Computed values

LDA gives W2VReTe8 (Imm2) a computed band-gap energy of 0.4 eV.

r²SCAN+D3(BJ) predicts that a (10-11) slab of Ca3N2 (P-3m1) (17.8 Å film) has a conduction band minimum below the vacuum level of 1.3 eV.

PBEsol gives the neutral H interstitial in YbPd2Si2 (I4/mmm) (25-atom cell) a DOS near E_F (about ±0.4 eV) of 0.486 states/eV per atom.

mBEEF gives a (100) slab of SrIn2I4 (C2/m) (12.2 Å film) an ionisation energy of 6.1 eV.

HISS predicts that Au3Ag (I4/mmm) has a computed band-gap energy of 0.0 eV.

HSE06 predicts that the (001) surface of K2TeSe3 (P21/c) (18.8 Å film) has a computed minimum vertical band gap of 2.694 eV.

PBEsol predicts that HfZr6Ti5Fe2Se4 (Cm) has a DOS near E_F (about ±0.4 eV) of 0.810 states/eV per atom and a mixing energy relative to Hf3Zr3FeSe2 and Zr3Ti3FeSe2 in the P31m structure of 13.40 meV per atom.

RS-DDH predicts that a substitutional Be impurity at the Pt site in PtS (P42/mmc) (1 in 16) has a computed widest gap in the density of states around E_F of 1.102 eV and a computed energy of the lowest unoccupied state relative to the highest occupied state of 1.102 eV. Measurements on PtS (tetragonal, B17, P42/mmc) find a band gap of 0.64 eV (polycrystal, thermal gap, p-type).

PET-MAD-S 1.6 (machine-learned potential) predicts that a substitutional Pb impurity at the Na site (site 2 of 2) in Na2TaBiO6 (R3) (1 in 8) has a substitutional energy of 1.3 eV.

r2SCAN predicts that Sr2Y2Au2SeS5 (Pm) (remark: doubtful) has an average electron effective mass of 0.55 mₑ.

LDA gives a (11-20) slab of PtAuAg2 (P-6m2) (4.2 Å film) (remark: doubtful) a DOS near E_F (about ±0.2 eV) of 0.607 states/eV per atom.

AM05 gives AlIn2GaTeSeS2 (Pm) a V/N of 25 Å^3/atom.

MACE-MPA-0 (machine-learned potential) gives YbNi4P2 (P42/mnm) a V/N of 13 Å^3/atom. Experiment gives it a volume of 12.75 Å³/atom (diffraction).

HSE06 gives a neutral Zr vacancy defect in ZrTa2 (Fd-3m) (24-atom cell, Ta-rich) (remark: doubtful: it includes the strain energy of another functional's geometry) a formation enthalpy of 3.8 eV.

r2SCAN gives a neutral O vacancy defect (next to 5 Sc and 1 Zr) in Sc3ZrO (Cm) (30-atom cell) a DOS near E_F (about ±0.4 eV) of 1.072 states/eV per atom.

r²SCAN+SOC predicts that a neutral Ca vacancy defect in CaIr2Ge2 (I4/mmm) (25-atom cell, from the pure elements) (remark: doubtful: it includes the strain energy of another functional's geometry) has a formation enthalpy of 3.4 eV.